Simulation summary

Calculations on MnN₂O₆ (Pa3̄, No. 205) with DFT-PBEsol yield a cell volume per atom of 12.4 Å³ per atom. As measured, it has a volume of 11.85 Å³/atom (diffraction).
Calculations on Se (C2/m, No. 12) (at 1.5 GPa) with PET-OMat-S (machine-learned potential) (remark: doubtful: it relaxed to a cell whose proportions differ from the given one's by over 8%) yield a cell volume per atom of 23.1 Å³ per atom. Experimentally, Se (P21/c) at ambient pressure has a volume of 30.28 Å³/atom (diffraction).
With DFT-PBEsol, we obtain for Sn5Ge6Si3 (R3m) (-0.5% biaxial strain in the (0001) plane) a cell volume per atom of 26.0 Å³ per atom.
Calculations on SnCuPF (P4/mmm, No. 123) with DFT-PBEsol yield a cell volume per atom of 16.9 Å³ per atom.